DFT results

crystal & space group & system & theory & remark & result & experiment \\
\hline
Ru₉Ni intermetallic & P6̄m2, No. 187 & ε_biax = -1.2% in the (0001) plane & PET-OMat-S (machine-learned potential) & - & energy relative to the unstrained structure 7.293 meV/atom; average in-plane normal stress (+ tensile, − compressive) -7.404 GPa & - \\
Rh₇Cd intermetallic & Fm3̄m, No. 225 & - & N12 & - & density of states within about 0.2 eV of the Fermi energy 1.278 states/eV per atom; G_VRH 118.2 GPa; Young's modulus (Voigt–Reuss–Hill average) 303.7 GPa; elastic stiffness c11 344.4 GPa; elastic stiffness c12 181.6 GPa; elastic stiffness c44 151.7 GPa & - \\
Nb₃W₆Ta₂Mo intermetallic & Immm, No. 71 & under an applied pressure of 4.5 GPa & r2SCAN & - & density of states within about 0.4 eV of the Fermi energy 0.555 states/eV per atom & - \\
C₄H₄As₈ & P2₁/c, No. 14 & - & rVV10 & - & V/N 18.5 Å³/atom & - \\
vanadium titanium carbide (VTi₅C₆) & C2/m, No. 12 & ε_biax = +0.75% in the (100) plane & MACE-MPA-0 (machine-learned potential) & - & V/N 10.0 Å³/atom & - \\
Ni₇Ge₃Si & P6̄m2, No. 187 & - & r2SCAN & - & V/N 11.8 Å³/atom & - \\
BeO (beryllium monoxide) & P4₂/mnm, No. 136 & ε_biax = +2% in the (100) plane & HSE06 & - & electron effective mass 0.56 m_0 & - \\
vanadium manganese cobalt germanide (V₂Mn₃CoGe₂) & R3m, No. 160 & - & MACE-MPA-0 (machine-learned potential) & - & elastic stiffness c44 74.36 GPa; Poisson's ratio νH in the Hill approximation 0.315; longitudinal wave speed cL in a polycrystal 6.047 km s⁻¹; speed of sound (shear waves, polycrystal) 3.146 km s⁻¹; Debye temperature (elastic) 458.9 K & - \\
SrMg2Ag2 & I4/mmm & on the lattice of SrMg2Zn2 & HISS & - & density of states within about 0.2 eV of the Fermi energy 0.483 states/eV per atom & - \\
Ti₂RhNiAg₂Al₂ & Fmm2, No. 42 & - & PET-OMat-S (machine-learned potential) & - & speed of sound (shear waves, polycrystal) 2.029 km s⁻¹; Debye temperature (elastic) 274.8 K & - \\
Ba₂ZnAsSb & Cmc2₁, No. 36 & - & HSE06 & - & ΔHf -1.06 eV per atom & - \\
FePtPdCo intermetallic & I4̄m2, No. 119 & - & SevenNet-l3i5 (machine-learned potential) & - & V/N 13.8 Å³/atom & - \\
C₁₁H₁₃ClN₂O & P1̄, No. 2 & uniaxial strain ε = +1% along [100] & rVV10 & doubtful & electron effective mass 5.09 m_0 & - \\
mu-Nb₇Ni₆ & - & +2% uniaxial deformation along [11̄00], cell otherwise fixed & r2SCAN & - & mean NN distance 2.561 Å; shortest Nb nearest-neighbour distance 2.552 Å; longest Nb–neighbour distance in the first coordination sphere 3.195 Å & - \\
ZrPtSe₂Te₂ & P3̄m1, No. 164 & - & HSE06+D3(BJ) & doubtful: it includes the strain energy of another functional's geometry & ΔHf -0.96 eV per atom & - \\
C₆H₁₂N₂PdS₄ & P1̄, No. 2 & ε_biax = -1% in the (100) plane & r2SCAN+rVV10 & - & V/N 10.8 Å³/atom & - \\
C₄H₆O₂Te₂ & P1̄, No. 2 & - & r2SCAN0 & - & theoretical band gap Eg 2.63 eV & - \\
Mg₂ZrAu intermetallic & I4/mmm, No. 139 & - & r2SCAN-L & - & V/N 20.0 Å³/atom & - \\
KRbCd₂Ir₂Cl₁₂ & C2, No. 5 & uniaxial strain ε = +2% along [100] & PBEsol & - & V/N 28.8 Å³/atom & - \\
FePt (iron platinum) & Pm3̄m, No. 221 & - & PBEsol & not the ground state & magnetic moment per atom 1.71 μB per atom & FePt (P4/mmm): net moment 1.7 μB/atom \\
AgTaO₃ (silver tantalate) & Pm3̄m, No. 221 & - & BLYP & - & compression modulus 196 GPa & - \\
Y₄P₃Bi & Pm3̄m, No. 221 & - & vdW-DF2 & - & ΔHf -1.39 eV per atom & - \\
gallium aluminum sulfide (GaAlS₃) & Cmc2₁, No. 36 & ε_biax = -1.5% in the (010) plane & r2SCAN+D3(BJ) & - & V/N 19.0 Å³/atom & - \\
Ag2AuAl & P4/mmm & - & EAM (force field) & doubtful: it relaxed to a cell whose proportions differ from the given one's by over 8% & V/N 16.8 Å³/atom & - \\